Simulation summary

- LiSrSF (P4/nmm): DFT (r2SCAN) average volume per atom 17.5 Å3/atom
- RbGeBr3 (rubidium germanium bromide) (Pc): r2SCAN+rVV10 average volume per atom 34.0 Å3/atom [measured: RbGeBr3 (Pna21): volume = 34.80 Å³/atom (diffraction)]
- brannerite-type MgV2O6 (C2/m): NEVPT2 d–d excitation energy to the ³T_2(F) state of nickel(II) 0.95 eV, Ni²⁺ ³A_2 → ³T_1(F) transition energy 1.64 eV, E(³T_1(P)) of Ni²⁺ 3.28 eV
- BaCu2Te2 (Pnma): r2SCAN+rVV10 enthalpy of formation -0.87 eV atom⁻¹